First-principles data

When HfSI in P4$_{2}$/mmc is calculated with r2SCAN+rVV10, the energy of formation is -1.43 eV per atom.
When Ti7Fe16AlSi8 in Fm-3m is calculated with r2SCAN, for the best-conducting or the mean polarisation (remark: above a zero of ε1 at 0.37 eV that is too damped to count), the energy of the lowest plasmon for the best-conducting or the mean polarisation is 21.67 eV.
When YbRhIn5 in P4/mmm is calculated with phonons alone in PBEsol, at 300 K, the mean free path of electrons at 300 K is 13.8 nm.
When CsFe2P2 in I4/mmm is calculated with r2SCAN+rVV10, the share of sunlight that a flat surface absorbs is 66 %, the plasmonic quality −ε1/ε2 at 633 nm is 0.00 and the reflectance at 633 nm is 33 %.
When La$_{3}$SbN in Pm$\bar{3}$m is calculated with r2SCAN+rVV10, the calculated band gap is 0.00 eV.
We ran DFT (r2SCAN) on NaLiIn5 in P4/mmm and found that its shear modulus is 15 GPa and its Young's modulus is 39 GPa.
In experiments on NdGaSb2 (tetragonal, I41/amd), the density is 7.209 g/cm³ (single crystal, calculated from X-ray cell). We ran DFT (r2SCAN) on NdGaSb$_{2}$ in I$\bar{4}$2d and found that its density is 7.07 g/cm³, its energy above competing phases is 70 meV/atom and its states at Fermi level is 0.21 per eV per atom.
When Cs$_{2}$RbTlF$_{6}$ in Fm$\bar{3}$m is calculated with HSE06, on the structure from r2SCAN, the electronic permittivity in HSE06 is 2.18.
When LiBiS$_{2}$ in P$\bar{3}$m1 is calculated with evGW0, the calculated band gap is 2.18 eV.
We ran hybrid DFT (HSE06) on AgSn$_{4}$Te$_{4}$I in I4/m and found that its calculated band gap is 0.66 eV.
We ran a symmetry test for polarity (on r2SCAN's structure) on DyCuW$_{2}$O$_{8}$ in P$\bar{1}$ and found that its ideal switching field is 0.0 MV/cm.
When PtSnO$_{4}$ in P2/m is calculated with DFT (r2SCAN), the density is 9.10 g/cm³ and the cohesive energy is 4.60 eV/atom.
When NaScTi2O6 in R3 is calculated with hybrid DFT (HSE06), the electronic permittivity is 4.62, the lowest optical vibration at Γ is 172 cm⁻¹ and the highest vibration at Γ, with the longitudinal shift is 836 cm⁻¹.
Measurements on PbI2 (R-3m) find a volume of 41.84 Å³/atom (diffraction). When PbI$_{2}$ (lead(II) iodide) in P4/nmm is calculated with rev-vdW-DF2, the volume is 38.4 Å³ per atom.
When Sr$_{2}$Pd$_{2}$Zn in Immm is calculated with DFT (r2SCAN), the phonon-limited resistivity at 300 K along the best direction in r2SCAN is 9.95 μΩ cm.
We ran phonons alone in r2SCAN, at 300 K on YScTe$_{2}$ in P$\bar{3}$m1 and found that its mean free path of electrons at 300 K in r2SCAN is 4.9 nm.